Computed values

[PBE] Cs2KRhCl6 (Fm-3m): cell volume per atom = 31.5 Å³ per atom
[r²SCAN+rVV10] MnRuAs (P-62m): cell volume per atom = 14.6 Å³ per atom; vs experiment: volume 14.76 Å³/atom (diffraction)